With PET-MAD-S 1.6+D3(BJ) (machine-learned potential), we obtain for Ga4TeSeS2 [#156] (-1% isotropic strain within the (0001) plane) (remark: without LO-TO splitting) a highest phonon wavenumber at q = 0 (without LO–TO splitting) of 342 cm⁻¹. With PET-OMat-S+D3(BJ) (machine-learned potential), we obtain for MgPbN2 [#166] (remark: without LO-TO splitting) a highest phonon wavenumber at q = 0 (without LO–TO splitting) of 489 cm⁻¹. Calculations on Na3SbTe4 [#221] with PET-OMat-S (machine-learned potential) (remark: without LO-TO splitting) yield a highest phonon wavenumber at q = 0 (without LO–TO splitting) of 169 cm⁻¹. With MACE-MPA-0+D3(BJ) (machine-learned potential), we obtain for CaPbZrHfO6 [#82] (remark: without LO-TO splitting) a highest phonon wavenumber at q = 0 (without LO–TO splitting) of 787 cm⁻¹. Calculations on wurtzite aluminum antimonide with DFT-PBE (remark: without LO-TO splitting) yield a highest phonon wavenumber at q = 0 (without LO–TO splitting) of 311 cm⁻¹. Experiment gives AlSb (F-43m) a highest zone-centre phonon of 319 cm⁻¹ (infrared reststrahlen reflectivity). Calculations on rutile WO2 [P42/mnm] with PET-MAD-S 1.6 (machine-learned potential) (remark: without LO-TO splitting) yield a highest phonon wavenumber at q = 0 (without LO–TO splitting) of 745 cm⁻¹. With DFT-PBEsol, we obtain for NiZnSn2 [#164] (pressure: 2.5 GPa) (remark: without LO-TO splitting) a highest phonon wavenumber at q = 0 (without LO–TO splitting) of 250 cm⁻¹. With SevenNet-0 (machine-learned potential), we obtain for MgZnSn2O6 [#146] (remark: without LO-TO splitting) a highest phonon wavenumber at q = 0 (without LO–TO splitting) of 585 cm⁻¹.